Simulation summary

| formula | space group | system | functional | result | experiment |
|---|---|---|---|---|---|
| disodium ditungstate (Na2W2O7) | Cmc21 | - | r²SCAN | mean atomic volume 12.6 Å³/atom | Na2W2O7 (Cmce): volume 14.36 Å³/atom (diffraction) |
| intermetallic Co3Pt | P2/c | double counting: fixed, kelvin: 600 | r2SCAN+DMFT at 600 K with a fixed double counting | magnetic-ion share of the DMFT DOS at the gap edge where that share is smaller (0 if gapless or if a wide band sets the gap) 0.00 % | - |
| sodium indium selenide (NaInSe2) | R-3m | (10-14) surface plane | r2SCAN+rVV10 | E_surf 0.39 J m⁻² | - |
| CaMg15Ge16AsN31 | P1 | - | r²SCAN | mean atomic volume 12.1 Å³/atom | - |
| yttrium manganese aluminum telluride (YMn4Al7Te16) | P-4 | - | HSE | E_form -0.68 eV atom⁻¹ | - |
| K3Ir9In3Sn8 | R-3m | - | r2SCAN+rVV10 | E_form -0.20 eV atom⁻¹ | - |
| KCu3Co4Mn2O12 | P321 | - | r2SCAN+U | shear modulus G 44 GPa; elastic modulus (E) 113 GPa | - |
| pyrochlore Tl2Mn2O7 | - | (111) surface plane | r²SCAN | E_surf 1.16 J m⁻² | - |